Computed values

r2SCAN+D3(BJ)-ATM run on SrLaAgSe3 (Cmcm, No. 63) finished: average electron effective mass = 0.94 m_0
HSE run on MnPd2PtO6 (Cmmm, No. 65) (remark: doubtful) finished: calculated VBM–CBM gap = 0.27 eV
RPA@r2SCAN run on BaPtAl2 (R-3m) finished: formation energy per atom = -0.74 eV/atom
r²SCAN run on SnPb4S2Se3 (Imm2, No. 44) finished: D_calc = 7.418 g/cm3, nearest-neighbor distance averaged over all atoms = 2.988 Å, cell parameter a = 4.282 Å, b = 6.081 Å, unit cell dimension c = 21.47 Å, avg. distance from Pb to its 6 NNs = 3.047 Å
PET-MAD-S 1.6 (machine-learned potential) run on GaGe5 (P-3m1) (remark: doubtful: it relaxed to a cell whose proportions differ from the given one's by over 8%; without LO-TO splitting) finished: maximum zone-center phonon frequency (no LO-TO splitting) = 154 cm-1
HSE run on Cs2SnF3Br (I4mm, No. 107) finished: calculated direct band gap = 4.691 eV, harmonic mean of the directional hole effective masses = 1.269 m_0
r²SCAN run on TaNb4N5 (P-6m2, No. 187) finished: density of states within about 0.2 eV of the Fermi energy = 0.064 states/eV per atom
r²SCAN run on Mn4Pt3Ni (P4/mmm) finished: D_calc = 12.49 g/cm3, nearest-neighbor distance averaged over all atoms = 2.643 Å, cell parameter a = 2.933 Å, unit cell dimension c = 13.35 Å, mean distance between the platinum site and the 8 closest atoms = 2.701 Å
GGA-PBEsol run on AgAsO3 (C2/m) finished: mean atomic volume = 12.2 Å³/atom; vs experimental value: AgAsO3 (Pca21): volume 13.57 Å³/atom (diffraction)
HSE run on ScZrW4 (F-43m, No. 216) finished: density of states within about 0.2 eV of the Fermi energy = 0.584 states/eV per atom
vdW-DF-cx run on BaMgAu2Zn2 (C2/m) finished: density of states within about 0.4 eV of the Fermi energy = 0.451 states/eV per atom
PBEsol+U run on Na2POF5 (Imm2) (remark: without LO-TO splitting) finished: maximum zone-center phonon frequency (no LO-TO splitting) = 1061 cm-1
HSE run on LN-type ZnTiO3, -1.6% [1-100] uniaxial strain finished: calculated VBM–CBM gap = 4.52 eV; vs experimental value: unstrained ZnTiO3 (R-3): band gap 3.06 eV
GGA-PBEsol run on MgSc2CSn (P4/mmm, No. 123) (remark: without LO-TO splitting) finished: maximum zone-center phonon frequency (no LO-TO splitting) = 601 cm-1
AM05 run on Nb2AlC (R-3m, No. 166) finished: mean atomic volume = 14.6 Å³/atom
PET-OMat-S (machine-learned potential) run on 2H-GaP, +1.5% equibiaxial strain in (10-10), other strain components zero finished: E(ε) − E(0) = 5.472 meV/atom, average in-plane stress (σxx + σyy)/2 (tensile > 0) = 2.698 GPa
r²SCAN run on Hf4GaPb (I422, No. 97) finished: mean atomic volume = 21.3 Å³/atom
LAK run on ZrPt2Ni (P4/mmm, No. 123) finished: density of states within about 0.4 eV of the Fermi energy = 0.338 states/eV per atom
GGA-PBEsol run on AgBiOTe (P4/nmm), +1.5% shear strain between [001] and [110] (remark: doubtful: the differences between the cells may be largely numerical noise or rounding; without LO-TO splitting) finished: maximum zone-center phonon frequency (no LO-TO splitting) = 363 cm-1
GW (G₀W₀@HSE06) run on Sn2PtS4Se2 (C2/m, No. 12), biaxially strained by -0.5% in the (100) plane finished: calculated direct band gap = 2.268 eV
GGA-PBEsol run on GaTlF6 (R-3, No. 148) finished: formation energy per atom = -2.20 eV/atom
GGA-PBEsol run on anatase-type SnO2 (I41/amd) finished: highest Gamma-point phonon wavenumber of the calculated cell = 723.4 cm-1
SevenNet-0 (machine-learned potential) run on Ta5TiCN5 (P3m1, No. 156) (remark: without LO-TO splitting) finished: maximum zone-center phonon frequency (no LO-TO splitting) = 657 cm-1
GGA-PBEsol run on Mg2GeO4 (Imma, No. 74), +2% [001] uniaxial strain (remark: without LO-TO splitting) finished: maximum zone-center phonon frequency (no LO-TO splitting) = 768 cm-1; vs experimental value: unstrained Mg2GeO4 (Fd-3m): highest zone-centre phonon 777 cm⁻¹ (powder, Raman)
DD-PBE0 run on GaVO4 (Cmcm, No. 63) finished: calculated direct band gap = 5.513 eV
GGA-PBEsol run on BaCa2S3 (Immm, No. 71) finished: formation energy per atom = -2.05 eV/atom
G0W0+BSE run on MgCd2WO6 (R3, No. 146) finished: Eb^exc of the direct-exciton ground state = 0.427 eV, EX (lowest bright state) = 4.059 eV, index of refraction n at a wavelength of 589 nm accounting for electron-hole attraction = 2.338
rev-vdW-DF2 run on Mg5Cu3 (Cmmm, No. 65) (remark: doubtful: it includes the strain energy of another functional's geometry) finished: formation energy per atom = -0.04 eV/atom
r2SCAN+D3(BJ) run on V3GeS8 (Immm, No. 71) finished: mean atomic volume = 18.2 Å³/atom
r²SCAN run on Rb2LuScS4 (P2/m, No. 10) finished: lowest zone-center optical phonon frequency (negative if imaginary) = 65.60 cm-1, ⟨ε∞⟩ = 4.822, n_avg (long-wavelength limit, mean over directions) = 2.196
GGA-PBEsol run on Fr4AuBr3 (Cmmm, No. 65) finished: formation energy per atom = -1.37 eV/atom
PET-OMAD-S (machine-learned potential) run on MgZr2C (R-3m, No. 166) finished: polycrystalline shear modulus in the Voigt-Reuss-Hill approximation = 47.88 GPa, polycrystalline Young's modulus (Hill) = 119.1 GPa, C11 = 192.1 GPa, C12 = 43.48 GPa, C13 = 31.74 GPa, C33 = 119.2 GPa